{"compound": "ZnSe", "space_group": "R3m", "method": "DFT-PBEsol", "remark": "without LO-TO splitting", "maximum zone-center phonon frequency (no LO-TO splitting) [cm⁻¹]": 242, "measured": "ZnSe (zinc blende, F-43m): highest zone-centre phonon 205 cm⁻¹ (powder, 300 K, Raman scattering)"}
{"compound": "AsSbSr4", "space_group": "P4/mmm, no. 123", "method": "DFT-PBEsol", "elastic tensor component C33 [GPa]": 70.02, "elastic tensor component C44 [GPa]": 12.04, "direction-averaged Drude plasma frequency [eV]": 2.948, "in-plane Drude plasma frequency [eV]": 2.920, "ωp ∥ c [eV]": 3.003, "direction-averaged resistivity scaling figure of merit (ρ0λ) [10⁻¹⁶ Ω m²]": 28.39}